Calculated properties

formula & space group & case & functional & remark & result & experimental value \\
\hline
TaPt8 & I4/mmm & -1.6% uniaxial strain along [100] & PBEsol & - & softest optical mode frequency at q = 0 (negative if unstable) 97.19 cm⁻¹ & - \\
Ir4Pt2NiRhAl4 & I4mm, no. 107 & - & HSE06 & - & average volume per atom 13.5 Å3/atom & - \\
PdTeO3 & P2_1/m, no. 11 & (001) in-plane biaxial strain of +1%, no out-of-plane cell relaxation & r2SCAN+rVV10 & - & softest optical mode frequency at q = 0 (negative if unstable) 88.31 cm⁻¹ & - \\
TlHgFCl2 & P2_1/m, no. 11 & - & HISS & - & calculated energy gap 3.81 eV & - \\
Ti2Sn & P6_3/mmc, no. 194 & +3% biaxial strain parallel to (0001) & HSE12 & - & average volume per atom 18.7 Å3/atom & unstrained Ti2Sn (P63/mmc): volume 17.81 Å³/atom (diffraction) \\
In2GaPSb2 & I-4m2, no. 119 & - & r²SCAN & - & average volume per atom 29.8 Å3/atom & - \\
LuVS4 & C2/c, no. 15 & in the unit cell of LuNbS4 & r²SCAN & - & average nearest-neighbor distance ⟨dNN⟩ 2.356 Å; V-site bond length averaged over the 6 nearest neighbours 2.411 Å & - \\
SnTe2 & P-3m1 & - & r2SCAN+SOC & - & density of states N(E) averaged over approximately EF ± 0.2 eV 0.569 states/eV per atom & - \\
InB4NSb4 & R3m, no. 160 & - & r2SCAN+SOC & - & density of states N(E) averaged over approximately EF ± 0.2 eV 0.055 states/eV per atom & - \\
HfSeH2 & R3m, no. 160 & -1.5% biaxial strain parallel to (0001) & BLYP & - & ΔE vs. the undeformed cell 5.052 meV per atom; average in-plane normal stress (+ tensile, − compressive) -4.197 GPa & - \\
trigonal Se & P3121 & - & MACE-MPA-0+D3(BJ) (machine-learned potential) & - & average volume per atom 28.7 Å3/atom & volume 26.10 Å³/atom (diffraction) \\
Y3ScO & Pm-3m & - & r²SCAN & - & ρ 4.695 g/cm3; average nearest-neighbor distance ⟨dNN⟩ 2.640 Å; a-axis length 4.875 Å; Sc-site bond length averaged over the 12 nearest neighbours 3.447 Å & - \\
K2SiAs2 & Ibam, no. 72 & - & HSE06 & - & E_form -0.53 eV per atom & - \\
Zn3WN4 & I-42m & - & PET-MAD-S 1.6 (machine-learned potential) & - & E_form -0.45 eV per atom & - \\
Ce2N2Te & P-3m1 & - & PET-OMat-S (machine-learned potential) & - & bulk modulus K 90 GPa & - \\
V3Mo2Rh & P4/mmm, no. 123 & in the unit cell of Ta3Mo2Rh & PBEsol & - & density of states N(E) averaged over approximately EF ± 0.2 eV 0.947 states/eV per atom; intraband plasma frequency ωp (isotropic average) 3.459 eV; intraband plasma frequency ωp (E ∥ ab) 3.644 eV; c-axis unscreened plasma energy 3.054 eV; mean ρ0 × λ over crystal directions 13.25 10⁻¹⁶ Ω m²; in-plane ρλ product 11.60 10⁻¹⁶ Ω m² & - \\
Sc2GaAlN4 & P4/mmm, no. 123 & - & PET-OMat-S+D3(BJ) (machine-learned potential) & without LO-TO splitting & top zone-centre optical mode 736 cm⁻¹ & - \\
Cd7Se3Te4 & R3m, no. 160 & in the unit cell of Hg7Se3Te4 & PBEsol & - & softest optical mode frequency at q = 0 (negative if unstable) 17.18 cm⁻¹ & - \\
Zn3Se2Te & Imm2, no. 44 & - & DD-r2SCANH & - & calculated energy gap 2.41 eV & - \\
NaLiTeO4 & I-4, no. 82 & +1.6% axial strain in the [110] direction & HSE06 & without LO-TO splitting & top zone-centre optical mode 817 cm⁻¹ & - \\
Zr3IrGa5 & P-62m, no. 189 & - & PET-OMat-S (machine-learned potential) & - & polycrystalline shear modulus in the Voigt-Reuss-Hill approximation 62.94 GPa; VRH-averaged elastic modulus E 160.4 GPa; elastic modulus C11 180.2 GPa; elastic modulus C12 82.75 GPa; elastic modulus C13 85.91 GPa; elastic modulus C33 196.6 GPa & - \\
Zr3Mo & Immm, no. 71 & - & r²SCAN & - & a-axis length 3.421 Å; b 4.952 Å; cell length c 9.955 Å; ρ 7.278 g/cm3; average nearest-neighbor distance ⟨dNN⟩ 2.821 Å & - \\
SrCu3O4 & Cmmm & -1.5% uniaxial strain along [010] & PBEsol & doubtful; without LO-TO splitting & top zone-centre optical mode 560 cm⁻¹ & - \\
Li4SSe & R-3m, no. 166 & - & EV93 & - & hole eff. mass (directional harmonic avg.) 0.719 m_e & - \\
Ag2CuAsTe4 & I-4 & - & r2SCAN+D3(BJ)-ATM+SOC & - & density of states N(E) averaged over approximately EF ± 0.2 eV 0.203 states/eV per atom & - \\
CaBi2TiO6 & R3 & - & PBEsol & - & hole eff. mass (directional harmonic avg.) 2.252 m_e; polycrystalline shear modulus in the Voigt-Reuss-Hill approximation 34.67 GPa; VRH-averaged elastic modulus E 92.49 GPa; elastic modulus C11 182.0 GPa; elastic modulus C12 124.5 GPa; elastic modulus C13 48.96 GPa & - \\
AlNbO4 & P2/c, no. 13 & -1% biaxial strain parallel to (100) & r²SCAN & - & calculated energy gap 3.73 eV & - \\
VMnGa & I4mm & - & HSE06 & - & softest optical mode frequency at q = 0 (negative if unstable) 196.2 cm⁻¹ & - \\
SrSb3 & C2/m, no. 12 & - & PBEsol & - & elastic-constant Debye temperature TD 166.6 K & - \\
Ba3CaH4N4 & I4mm & - & r²SCAN & doubtful & hole eff. mass (directional harmonic avg.) 0.911 m_e & - \\
MoAs & P-6m2 & - & r²SCAN & - & elastic-constant Debye temperature TD 478.1 K & - \\
Cd2BiSbO6 & R-3, no. 148 & - & PBEsol+U+D3(BJ) & - & hole eff. mass (directional harmonic avg.) 1.359 m_e; polycrystalline shear modulus in the Voigt-Reuss-Hill approximation 61.63 GPa; VRH-averaged elastic modulus E 162.1 GPa; elastic modulus C11 267.5 GPa; elastic modulus C12 133.2 GPa & - \\